Calculated properties

Formula & Symmetry & System & Method & Result & experiment \\
\hline
elemental selenium & C2/m & under 6 GPa pressure & rev-vdW-DF2 & a 8.471 Å; cell parameter along the b axis 8.226 Å; c lattice constant 5.274 Å; volumetric mass density 6.230 g/cm³ & Se (P3121) at ambient pressure: density = 4.82 g/cm³ (298 K) \\
wolfram & Fd-3m & - & r²SCAN & atomic volume 16.6 Å³ per atom & W (Im-3m): volume = 15.85 Å³/atom (298 K, diffraction) \\
YBa2Au3O6 & P4/mmm & in the YBa2Cu3O6 lattice & GGA-PBEsol & calculated bandgap energy 0.00 eV & - \\
Ni10HgAu & C2/m & +6.75% [010]/[100] shear strain & GGA-PBEsol & density of electronic states g(E) within roughly 0.4 eV on either side of the Fermi level 1.512 states/eV per atom; spin polarization near the Fermi level -54.41 %; maximum site-projected spin moment 0.558 μ_B; strain energy 17.86 meV per atom; shear stress 7.539 GPa & - \\
La6Al2NO & Fm-3m & - & GGA-PBEsol & enthalpy of formation -1.12 eV atom⁻¹ & - \\
HfTiV2N4 & Pmm2 & +0.8% uniaxial strain along [001] & PET-OMat-S (machine-learned potential) & atomic volume 9.9 Å³ per atom & - \\
HfNbO4 & C2/m & - & PET-OMat-S (machine-learned potential) & atomic volume 14.2 Å³ per atom & - \\
Sc2CoGaGe & C2/m & -4.5% uniaxial strain along [100], other dimensions held & GGA-PBEsol & calculated bandgap energy 0.00 eV & - \\
YGe & P63/mmc & started as NiAs type & LDA & atomic volume 24.1 Å³ per atom & - \\
NbWMn4 & P-3m1 & under biaxial strain of +3% in the (0001) plane, other dimensions fixed & PET-MAD-S 1.6 (machine-learned potential) & strain energy 30.64 meV per atom; average in-plane normal stress (+ tensile, − compressive) 11.75 GPa & - \\
Rb2CaMgSb2 & P-4m2 & +1% uniaxial strain along [001] & SCAN0 & calculated direct gap Eg,dir 2.676 eV; strain energy 0.230 meV per atom; uniaxial stress σ (positive in tension) 0.244 GPa & - \\
TiV2CrN4 & P2/m & - & SOGGA & density of electronic states g(E) within roughly 0.4 eV on either side of the Fermi level 0.681 states/eV per atom; spin polarization near the Fermi level 21.04 %; maximum site-projected spin moment 1.992 μ_B & - \\